{"formula": "ScCoSi₂", "sg": "No. 63", "xc": "r²SCAN+rVV10", "computed band gap Eg [eV]": 0.0}
{"formula": "Ag₂BrCl", "sg": "No. 166", "xc": "HSE06 with spin-orbit coupling", "computed band gap Eg [eV]": 2.0}
{"formula": "Na2LiVS4", "sg": "I-42m", "xc": "hybrid DFT (HSE06)", "computed band gap Eg [eV]": 2.0}
{"formula": "Y₃Al₄SbSe₁₂", "sg": "No. 6", "xc": "r²SCAN+rVV10", "computed band gap Eg [eV]": 1.4}
{"formula": "BaZnSn₃", "sg": "No. 107", "xc": "DFT (r2SCAN)", "computed band gap Eg [eV]": 0.0}
{"formula": "BaGaSbO", "sg": "Cmcm", "xc": "DFT (r2SCAN)", "computed band gap Eg [eV]": 0.1}
{"formula": "KCd₂AlO₄", "sg": "No. 121", "case": "start: r²SCAN", "xc": "GW (G₀W₀@r²SCAN)", "computed band gap Eg [eV]": 3.3}
{"formula": "NbO₂F", "sg": "No. 74", "xc": "hybrid DFT (HSE06)", "computed band gap Eg [eV]": 2.7, "observed": "NbO2F (alloy, Pm-3m): band gap = 3.2 eV"}
{"formula": "Cs₂SrCdBr₆", "sg": "No. 164", "xc": "DFT (r2SCAN)", "computed band gap Eg [eV]": 3.8}
{"formula": "CsP₄O₆Cl", "sg": "No. 191", "xc": "hybrid DFT (HSE06)", "computed band gap Eg [eV]": 4.6}
{"formula": "LaTaON₂", "sg": "No. 5", "xc": "DFT (r2SCAN)", "computed band gap Eg [eV]": 1.3, "observed": "LaTaON2 (perovskite): optical gap = 2.0 eV (powder, from absorption onset wavelength, diffuse reflectance)"}
{"formula": "CuSbPoI2", "sg": "P3m1", "xc": "HSE06+D3", "computed band gap Eg [eV]": 0.9}